Within MGGAC, the (110) surface of Hf-Pd-Ag-In compound HfPdAgIn (space group F4̄3m) (t_film = 9.3 Å) is found to have an E_vac − EF of 4.5 eV.
Within SCAN+rVV10, the (110) surface of potassium sodium phosphide (KNa₂P) (space group Fm3̄m) (t_film = 10.1 Å) is found to have a conduction band minimum below the vacuum level of 2.2 eV.
A (001) film of Y-Co-Al compound YCoAl₂ (thickness ≈ 14 Å, Ge substituted for the outermost Al) was studied in BEEF-vdW, where its DOS near EF (about ±0.2 eV) equals 0.712 states/eV per atom.
The (110) surface of Ca2Zn3Ge (space group Pmc21) (7.6 Å film) was studied in DFT (r2SCAN), where its E_vac − EF equals 4.2 eV.
Within DFT (PBEsol), Cl on the S site (site 1 of 3) in CdPb₅S₃Se₃ (space group Pmm2) (1 out of 6) is found to have a substitution energy E_sub of -0.2 eV.
A (010) film of Hf-In compound HfIn₂ (thickness ≈ 14 Å, Sn substituted for the outermost In) was studied in hybrid DFT (HSE06), where its E_vac − EF equals 3.8 eV.
A neutral vacancy on the Ti sublattice in Ti-Ir-Al compound TiIrAl₃ (space group Pm3̄m) (simulation box of 30 atoms) was studied in DFT (PBEsol), where its DOS near EF (about ±0.4 eV) equals 0.674 states/eV per atom, its cell spin magnetic moment equals 0.001 Bohr magnetons and its largest atomic spin magnetic moment equals 0.000 Bohr magnetons.
The (010) surface of Ti-Ta-Mo compound TiTaMo₃ (space group Fmm2) (t_film = 6.8 Å) was studied in hybrid DFT (HSE06), where its E_vac − EF equals 4.8 eV.
Within DFT (LDA), Mo on the W site (next to 12 V and 2 W) in V-W compound V₁₃W₃ (space group Amm2) (1 out of 6) (remark: doubtful: it includes the strain energy of another functional's geometry) is found to have a substitution energy E_sub of -0.1 eV.
Within TM, the neutral Cu interstitial in ordered Sn₀.₁₂₅Si₀.₈₇₅ (space group P2₁/m) (simulation box of 32 atoms) is found to have a DOS near EF (about ±0.4 eV) of 0.159 states/eV per atom.
Within hybrid DFT (HSE06), Sn on the Sb site in ytterbium copper antimonide (YbCuSb) (space group Cmc2₁) (1 out of 8) (remark: doubtful: it includes the strain energy of another functional's geometry) is found to have a substitution energy E_sub of 0.9 eV.
scandium iron carbide (Sc₃FeC₄) (space group Immm) was studied in DFT (LDA), where its DOS near EF (about ±0.2 eV) equals 0.460 states/eV per atom, its spin polarization near the Fermi level equals -16.64 % and its largest atomic spin magnetic moment equals 0.704 Bohr magnetons.
stishovite (SiO₂) (space group P4₂/mnm) was studied in DFT (LDA) (remark: doubtful: it includes the strain energy of another functional's geometry), where its enthalpy of formation equals -3.2 eV per atom. As measured, it has a formation enthalpy of -874.4 kJ/mol (stishovite, 298 K).
Within DFT (r2SCAN), lead cadmium telluride (Pb₂CdTe₃) (space group Immm) is found to have a length of lattice vector a of 4.497 Å, a b-axis lattice constant of 6.467 Å and a c-axis lattice parameter of 13.46 Å.
Rh on the Ge site in argutite (GeO₂) (1 out of 8) was studied in optB88-vdW, where its theoretical maximum bandgap in the neighbourhood of the Fermi energy equals 1.257 eV and its theoretical energy gap between occupied and unoccupied states equals 0.000 eV. When undoped GeO2 (rutile, P42/mnm) is measured, the band gap is 4.68 eV (10 K, optical absorption).
Within hybrid DFT (HSE06), the (112̄0) surface of barium titanium fluoride (BaTiF₆) (space group R3̄m) (t_film = 3.7 Å) is found to have a theoretical energy band gap of 7.1 eV.
A neutral B interstitial in Ca3Pt6B2Si (space group C2/m) (36-atom cell) was studied in DFT (r2SCAN), where its maximum host-atom displacement equals 0.660 Å.
The (010) surface of ordered GeS₀.₅Te₀.₅ (space group P2₁/m) (t_film = 8.0 Å) was studied in HISS, where its conduction band minimum below the vacuum level equals 4.1 eV.
the Fe-Co-Ni compound Fe₂Co₂Ni (space group I4mm) was studied in vdW-DF-cx, where its total magnetic moment per atom equals 1.7 μ_B/atom.
CsCl-type CoSi (space group Pm-3m) was studied in DFT (PBEsol), where its DOS near EF (about ±0.4 eV) equals 0.703 states/eV per atom, its spin polarization near the Fermi level equals -35.88 % and its largest atomic spin magnetic moment equals 0.485 Bohr magnetons.
Within DFT (PBEsol), a neutral Mg interstitial in BaMgAu (space group P31m) (27-atom cell, from the pure elements) is found to have a formation enthalpy of 1.6 eV.
Within r2SCAN+D3(BJ), neutral Bi on the In site (site 1 of 3) in In₃BiSb₂Te₉ (space group P1) (30-atom supercell, referenced to the pure elements) is found to have a formation enthalpy of 0.4 eV.
Within DFT (r2SCAN), the (110) surface of zirconium rhodium arsenide (ZrRhAs) (space group F4̄3m) (t_film = 4.3 Å) is found to have a theoretical energy band gap of 0.4 eV.
The (100) surface of Ba-Au-Zn-Ga compound BaAuZnGa₂ (space group I4̄m2) (t_film = 9.2 Å) was studied in N12, where its DOS near EF (about ±0.2 eV) equals 0.576 states/eV per atom.